When the (111) surface of Pt2CuAl [P4/mmm] is calculated with r²SCAN, the r2SCAN molecular adsorption energy of CO₂ is -0.29 eV.
We ran r²SCAN on tetragonal YbNi₂As₂ (ytterbium nickel arsenide) [P4/nmm, #129] and found that its K_0 is 121 GPa.
When MnP-type rhodium silicide is calculated with r²SCAN, the current spin polarisation (positive for majority spin) is 0.00 %, the minimum plasma frequency over all directions is 1.24 eV, the largest plasma energy ħω_p along any direction is 3.45 eV, the resistivity–MFP product is 29.4 10⁻¹⁶ Ω m², the ρλ figure of merit along the optimum axis is 16.6 10⁻¹⁶ Ω m² and the product of bulk resistivity and mean free path along the least favourable axis is 101.5 10⁻¹⁶ Ω m².
We ran r²SCAN on ZnTi28N35 [I4/m] and found that its crystal density is 4.88 g/cm³, its E_coh per atom is 6.39 eV atom⁻¹ and its D(E_F) is 0.266 per eV per atom.
When triclinic W₈AgCa₅Ba₂O₃₂ [P1, #1] is calculated with r²SCAN+U+rVV10 (remark: the magnetic order is undecided), the maximum magnetic moment on an individual atom is 0.47 Bohr magnetons, the magnetic polarization J is 0.02 T and the energy change from FM to the most stable non-FM ordering is 0.0 meV per magnetic atom.
When orthorhombic SnCsAsTe [Pmn2₁, #31] is calculated with a learned potential, on slabs that it relaxed and DFT didn't, the weighted surface energy ⟨γ⟩ from the Wulff construction (slabs optimised with an ML potential, not with DFT) is 0.25 J/m², the surface area share of the dominant form in the equilibrium morphology (slabs relaxed by ML potential, not DFT) is 42 %, the Wulff shape flatness (MLIP-relaxed slabs, no DFT relaxation) is 1.48, the elongation of the Wulff construction from slabs optimized with a machine learning interatomic potential but not with DFT is 1.49 and the equilibrium morphology sphericity (slabs optimised by ML potential, not by DFT) is 0.85.
When hexagonal Ta₆Sn₃C₄ (tantalum tin carbide) [P6̄m2, #187] is calculated with r²SCAN, the mean atomic volume is 15.6 Å³ per atom.
When triclinic ReW₂La₂SrN₉ [P1̄, #2] is calculated with r²SCAN, the crystal density is 6.52 g/cm³ and the energy above the lowest-energy combination of other phases is 47 meV/atom.
We ran RPBE against the same mixture relaxed again on trigonal V₄C₃S₂ [P3̄m1, #164] (compare: mixture) and found that its RPBE formation energy with respect to the mixture of competing phases is 45 meV/atom.
When cubic PtGeSe [P2₁3, #198] is calculated with r²SCAN, the mean atomic volume is 18.6 Å³ per atom. In the lab, PtGeSe (Pca21) shows a volume of 18.24 Å³/atom (diffraction).
We ran r²SCAN+rVV10 on MnSbS2Br [C2/m] and found that its magnetic moment is 0.00 μ_B/atom.
We ran r²SCAN+rVV10 on the (114) surface of BeGeSb2 [I-42d] and found that its electron affinity (semilocal DFT) is 4.36 eV and its ionization potential (semilocal DFT) is 4.53 eV.